trigonal K₂GeF₆, -1% uniaxial strain parallel to [0001] by r2SCAN => strain energy 0.402 meV atom⁻¹, uniaxial tensile stress (negative in compression) -0.547 GPa
w-BN by rev-vdW-DF2 => volume 6 Å³ per atom; vs lab value: BN (F-43m): volume = 5.91 Å³/atom (diffraction)